First-principles data

When WC-type molybdenum mononitride is calculated with PBEsol, the volumetric mass density is 9.211 g/cm^3, the nearest-neighbor distance averaged over all atoms is 2.167 angstrom, the cell parameter a is 2.846 angstrom, the unit-cell parameter c is 2.826 angstrom and the minimum nearest-neighbour distance for Mo is 2.167 angstrom. Measurements on it find a = 2.87, c = 2.81 Å (Bh). Measurements on MoN (hexagonal) find a density of 9.18 g/cm³ (theoretical density).

We ran PBE on double perovskite Ba2CaTeO6 (at 6 GPa) and found that its static dielectric constant ε_0 is 17.7.

We ran PBE on TaSe2 (tantalum diselenide) in P6_3/mmc, #194 (-0.75% biaxial strain in the (0001) plane) and found that its DOS near E_F (about ±0.2 eV) is 0.814 states/eV per atom.

When MgCd2ZnTe4 in Cm, #8 (+3% shear strain between [100] and [010]) is calculated with PBE+D3(BJ), the calculated bandgap energy is 1.08 eV.

We ran rSCAN on a 2D sheet of Sn2S3Se (+2% biaxial strain in its plane) (remark: doubtful) and found that its ionization energy is 6.76 eV.

When CuAu-ordered InGaP2 in P-4m2 (+3% biaxial strain in the (001) plane) is calculated with PBE, the lowest q = 0 optical phonon frequency ν_opt (minus sign if imaginary) is 82.25 cm-1.

When TaWC2 in P4/mmm, #123 (on the lattice of TaNbC2) is calculated with SCAN, the DOS near E_F (about ±0.2 eV) is 0.403 states/eV per atom and the average Fermi velocity is 8.356 10⁵ m/s.

When NbMoN2 in P-3m1, #164 is calculated with AM05, the E_f is -1.05 eV atom⁻¹.

We ran PBE on ScInGa2N4 in Pm, #6 (+4.5% uniaxial strain along [100], other dimensions held) (remark: without LO-TO splitting) and found that its highest phonon wavenumber at q = 0 (without LO–TO splitting) is 604 cm-1.

We ran PBE on FeN (iron mononitride) in Fm-3m, #225 (remark: not the ground state) and found that its DOS near E_F (about ±0.2 eV) is 1.262 states/eV per atom, its average Fermi velocity is 2.957 10⁵ m/s, its spin polarisation of the electronic states near the Fermi level is -50.56 % and its maximum site-projected spin moment is 1.973 Bohr magnetons.

When CSi7 in Amm2, #38 (+2.4% biaxial strain in the (100) plane, other dimensions held) is calculated with GFN1-xTB (tight binding), the calculated bandgap energy is 0.00 eV.

We ran r2SCAN on rock salt gallium phosphide in Fm-3m, #225 and found that its average volume per atom is 16.9 A^3/atom. When GaP (F-43m) is measured, the volume is 20.24 Å³/atom (diffraction).

When WMoSe2Te2 in P-6m2, #187 (+2.4% biaxial strain in the (0001) plane) is calculated with PBE (remark: doubtful: it includes the strain energy of another functional's geometry), the elastic strain energy is -18.01 meV per atom.

We ran r2SCAN on Ru3RhAl4 in P4/mmm (P4/mmm order with 50% unlike pairs) and found that its volumetric mass density is 8.065 g/cm^3 and its nearest-neighbor distance averaged over all atoms is 2.580 angstrom.

We ran PBEsol on HfTa2Nb2N5 in I4mm, #107 (+1.5% biaxial strain in the (001) plane) and found that its direction-averaged in-plane stress σ_ip (positive for tension) is 11.08 GPa.

When SbTaBi2Cl2 in P-6m2, #187 is calculated with PBE+D3(BJ), the E_f is -0.17 eV atom⁻¹.